Task: estimate the AM05 result for MoCs2OBr5 (I4mm, No. 107) (biaxial ε∥ = -1.5%, (001) plane).
Answer: largest local spin magnetic moment μ_spin 0.823 μ_B, E_strain 0.730 meV/atom and average in-plane normal stress (+ tensile, − compressive) -0.234 GPa

Task: estimate the DFT-PBEsol result for ScSbNi2O6 (R3, No. 146) (biaxial ε∥ = -1.5%, (11-20) plane) (remark: not the ground state).
Answer: largest local spin magnetic moment μ_spin 1.564 μ_B, E_strain 4.377 meV/atom and average in-plane normal stress (+ tensile, − compressive) -4.413 GPa
When unstrained ScSbNi2O6 (R3) is measured, the ordered moment is 1.72 μB (for Ni, 4 K, neutron powder diffraction).

Q: What does MS1 give for RuNaF6 (R-3, No. 148) (biaxial ε∥ = -0.5%, (0001) plane)?
A: The largest local spin magnetic moment μ_spin is 2.171 μ_B, the E_strain is 0.278 meV/atom and the average in-plane normal stress (+ tensile, − compressive) is -0.057 GPa.

Q: What does HSE12 give for CuKCs2F6 double perovskite (biaxial ε∥ = -1.6%, (111) plane)?
A: The largest local spin magnetic moment μ_spin is 1.352 μ_B, the E_strain is 1.795 meV/atom and the average in-plane normal stress (+ tensile, − compressive) is -1.004 GPa.

Task: estimate the PBE0 result for Rb2NiBr5 (I4mm) (on the lattice of Cs2NiBr5).
Answer: largest local spin magnetic moment μ_spin 1.019 μ_B

Q: What does DFT-r2SCAN give for SnCoO3 (R-3, No. 148)?
A: The largest local spin magnetic moment μ_spin is 2.637 μ_B.

Q: What does DFT-HSE06 give for FeK2GeTe4 (I-42m, No. 121) (remark: doubtful: the cell isn't fully relaxed)?
A: The largest local spin magnetic moment μ_spin is 3.575 μ_B.

Task: estimate the TASK result for Ni2SiO4 (Fd-3m) (+1.6% biaxial strain in the (110) plane, other dimensions held).
Answer: largest local spin magnetic moment μ_spin 1.691 μ_B
In the lab, unstrained Ni2SiO4 (Pnma) shows an ordered moment of 2.08 μB (for Ni, 2 K, neutron powder diffraction).

Task: estimate the DFT-r2SCAN result for VNa2I3F (Immm, No. 71).
Answer: largest local spin magnetic moment μ_spin 2.362 μ_B

Q: What does EV93 give for La2MnO4 (I4/mmm) (at 16 GPa)?
A: The largest local spin magnetic moment μ_spin is 2.710 μ_B.

Q: What does LDA+SOC give for PtV (Pm-3m, No. 221) (lattice fixed to that of VRu)?
A: The largest local spin magnetic moment μ_spin is 0.298 μ_B and the largest orbital moment magnitude on any atom is 0.003 μ_B.

Q: What does vdW-DF-cx give for TaFeO4 (F222, No. 22)?
A: The largest local spin magnetic moment μ_spin is 3.748 μ_B.
In the lab, TaFeO4 (P42/mnm) shows an ordered moment of 2.96 μB (for Fe, 77 K).

Q: What does PBEsol+U give for VRb2Cl3F (Immm, No. 71) (uniaxially strained by +1.6% along [001]) (remark: not the ground state)?
A: The largest local spin magnetic moment μ_spin is 2.705 μ_B.

Task: estimate the DFT-r2SCAN result for MoSbF6 (R-3, No. 148).
Answer: largest local spin magnetic moment μ_spin 1.997 μ_B

Task: estimate the optB88-vdW+U result for MnFr2I2Cl4 (I4/mmm, No. 139) (biaxial ε∥ = -1%, (001) plane).
Answer: largest local spin magnetic moment μ_spin 3.792 μ_B

Q: What does DFT-r2SCAN give for thortveitite-type Co2P2O7?
A: The largest local spin magnetic moment μ_spin is 2.682 μ_B.

Q: What does r2SCAN+D3(BJ) give for CuCl3 (C2/m) (remark: not the ground state)?
A: The largest local spin magnetic moment μ_spin is 0.790 μ_B.

Task: estimate the DFT-r2SCAN result for NbRu3N4 (Pm-3m, No. 221) (remark: doubtful).
Answer: largest local spin magnetic moment μ_spin 0.685 μ_B

Q: What does HISS give for CrZnF6 (R-3, No. 148) (uniaxially strained by -2.4% along [0001])?
A: The largest local spin magnetic moment μ_spin is 1.728 μ_B, the E_strain is 1.520 meV/atom and the uniaxial stress (tension positive) is -1.535 GPa.

Task: estimate the DFT-r2SCAN result for Mn3BeSe4 (R3m, No. 160) (lattice fixed to that of BeZn3Se4).
Answer: largest local spin magnetic moment μ_spin 4.434 μ_B

Q: What does HSEsol give for MnO (Cmc2_1, No. 36) (remark: doubtful: it relaxed to a cell whose proportions differ from the given one's by over 8%)?
A: The largest local spin magnetic moment μ_spin is 4.168 μ_B.
Measurements on MnO (Fm-3m) find an ordered moment of 5 μB (for Mn, neutron diffraction).

Task: estimate the HSEsol result for Bi2AuRuO6 (R3, No. 146).
Answer: largest local spin magnetic moment μ_spin 1.656 μ_B

Task: estimate the HISS result for ULi3O4 (I4/mmm, No. 139) (uniaxially strained by +3% along [100]).
Answer: largest local spin magnetic moment μ_spin 0.805 μ_B, E_strain 5.469 meV/atom and uniaxial stress (tension positive) 5.400 GPa

Task: estimate the DFT-HSE06 result for NiIrBa2O6 (Fm-3m, No. 225).
Answer: largest local spin magnetic moment μ_spin 1.794 μ_B